Simulation summary

CoFe (space group Cmmm, #65), (1 0 0)-oriented surface, 4.2 Å thick film | MACE-MPA-0 (machine-learned potential) | surface energy 2.56 J/m²
Ti3Cr2N5 (space group C2/m, #12), (1 0 0)-oriented surface, 16.7 Å thick film | DFT (PBEsol) | average nearest-neighbor distance 1.979 angstrom | vertical distance between the film's topmost and bottommost nuclei 15.67 angstrom | shortest interatomic distance 1.768 angstrom
Ti2SiGe (space group P-6m2, #187) | BLYP | average DOS within approximately ±0.4 eV of the Fermi level 0.531 states/eV per atom
MgPtO2 (space group R-3m), (11-20) surface, 4.5 Å film | WC (remark: doubtful: it includes the strain energy of another functional's geometry) | surface energy 1.21 J/m²
HfTaNbC3 (space group P3m1, #156), Vac_Nb^{0}, 24 atoms per supercell | rev-vdW-DF2 | average DOS within approximately ±0.4 eV of the Fermi level 0.261 states/eV per atom
HZO (HfZrO4) (space group I4_1/a, #88) | DFT (PBEsol) | unit cell dimension a 5.056 angstrom | cell length c 10.32 angstrom
GaAlO3 (space group R32, #155) | r2SCAN+SOC | theoretical largest Eg near the Fermi energy 4.862 eV | theoretical E_gap (HOMO-LUMO) 4.862 eV; vs experimental value: GaAlO3 (alloy, R-3c): band gap 6.45 eV (film, XPS energy-loss onset)
BaCuSbF (space group P4/nmm, #129), (1 0 0)-oriented surface, 4.5 Å thick film | PET-OMAD-S (machine-learned potential) | surface energy 0.41 J/m²
Ga2Al2AsSb3 (space group Cm, #8) | hybrid DFT (HSE06) | theoretical electronic band gap 1.17 eV
Si7CGe6 (space group R3m), neutral Si vacancy (site 3 of 7), 42-atom cell, from the pure elements | DFT (PBEsol) | ΔEf 0.68 eV
AuCuSb2 (space group P-3m1, #164), (10-10)-oriented surface, 3.7 Å thick film | DFT (PBEsol) | E_vac − EF 3.95 eV
Al3P2As (space group C222, #21), Se_P (site 2 of 3), 12.5% Se substitution | DFT (PBEsol) | unit cell dimension a 5.546 angstrom | b 16.53 angstrom | cell length c 5.603 angstrom | avg. dopant–NN distance (4 neighbors) 2.528 angstrom | per-atom volume change ΔV/V0 0.491 %
Mg3ZnO4 (space group P4/mmm, #123) | MACE-MPA-0 (machine-learned potential) | E_f -2.48 eV atom⁻¹
CoCuAl (space group F-43m, #216), (1 1 0)-oriented surface, 7.9 Å thick film | DFT (PBE) (remark: doubtful: the cells may differ in a second way, such as a distortion that only some of them made, so their differences needn't come from the stated change) | average nearest-neighbor distance 2.359 angstrom | vertical distance between the film's topmost and bottommost nuclei 6.144 angstrom | shortest interatomic distance 2.285 angstrom
WC-type tantalum nitride, (11-20)-oriented surface, 5.9 Å thick film | revPBE | average DOS within approximately ±0.2 eV of the Fermi level 0.560 states/eV per atom
KHInBP2O9 (space group P-1) | PBEsol+D3(BJ) | volume 11.6 Å³/atom
SnGeO4 (space group Cmmm, #65), (0 1 0)-oriented surface, 13.1 Å thick film | PBE+D3 (remark: doubtful: it includes the strain energy of another functional's geometry) | surface energy 1.18 J/m²
IrPdGe2 (space group Pmc2_1, #26), (0 1 0)-oriented surface, 6.2 Å thick film | DFT (r2SCAN) | average nearest-neighbor distance 2.449 angstrom | vertical distance between the film's topmost and bottommost nuclei 4.953 angstrom | shortest interatomic distance 2.435 angstrom
Cu4Mn2SnPtS8 (space group Amm2, #38) | DFT (PBEsol) | average DOS within approximately ±0.4 eV of the Fermi level 0.424 states/eV per atom | spin polarisation near the Fermi level 28.92 % | maximum local spin moment 3.287 μ_B | ΔH_mix relative to Cu2MnSnS4 (I-42m) and Cu2MnPtS4 (I-42m) 7.940 meV/atom
potassium triselenide (K2Se3) (space group Cmc2_1, #36), (1 1 0)-oriented surface, 12.0 Å thick film | HSE06@PBE | conduction band minimum below the vacuum level 3.06 eV
NbWC2 (space group P4/mmm) | DFT (PBEsol) | average DOS within approximately ±0.4 eV of the Fermi level 0.403 states/eV per atom | Hill shear modulus 222.1 GPa | isotropic Young's modulus in the Voigt–Reuss–Hill (VRH) scheme 551.7 GPa | ΔH_mix relative to NbC (Fm-3m) and WC (Fm-3m) -16.43 meV/atom
AgP2VSe6 (space group C2, #5), free-standing 2D crystal, layer number N = 1 | PBE+D3(BJ) | conduction band minimum below the vacuum level 4.96 eV
GeSi8C3 (space group P3m1), neutral Si vacancy (site 3 of 8), 36-atom cell, from the pure elements | PBE+D3(BJ) (remark: doubtful: it includes the strain energy of another functional's geometry) | ΔEf -0.37 eV
YInP2 (space group R-3m, #166), (11-20)-oriented surface, 6.0 Å thick film | DFT (PBE) | average nearest-neighbor distance 2.754 angstrom | vertical distance between the film's topmost and bottommost nuclei 4.070 angstrom | shortest interatomic distance 2.705 angstrom
1T-titanium disulfide (space group P-3m1, #164), Ti_i^{0}, 27-atom supercell at +1.5% (0001) epitaxial strain | PBE+D3(BJ) (remark: doubtful) | average DOS within approximately ±0.4 eV of the Fermi level 0.456 states/eV per atom
Cd2Zn4S3Te3 (space group Cm, #8), Hg_Cd (next to 2 S and 2 Te), 1 out of 6 | DFT (r2SCAN) | unit cell dimension a 13.85 angstrom | b 4.182 angstrom | cell length c 11.82 angstrom | avg. dopant–NN distance (4 neighbors) 2.671 angstrom | per-atom volume change ΔV/V0 0.074 %
CdHgZn2S4 (space group P3m1, #156) | PBE+D4 (remark: doubtful: it includes the strain energy of another functional's geometry) | E_f -0.63 eV atom⁻¹
ZrSiC2 (space group P6_3mc, #186), (10-10)-oriented surface, 5.7 Å thick film | DFT (PBEsol) | surface energy 1.43 J/m²
rock-salt TaC (space group Fm-3m) | DFT (LDA) | average DOS within approximately ±0.4 eV of the Fermi level 0.322 states/eV per atom
GaAlAs2 (space group P3m1, #156) | HSE06@PBE | theoretical electronic band gap 1.49 eV
rhombohedral Bi (space group R-3m) | DFT (PBEsol) | unit cell dimension a 4.519 angstrom | cell length c 11.74 angstrom | mass per unit volume 10.03 g/cm3 | average nearest-neighbor distance 3.074 angstrom | mean Bi–neighbor distance (6 nearest neighbors) 3.272 angstrom; vs experimental value: a = 4.55, c = 11.85 Å (R-3m), density 9750 kg/m³ (at STP)
NaAgSc2Te3Se (space group P4/mmm, #123) | DFT (PBE) | volume 25.6 Å³/atom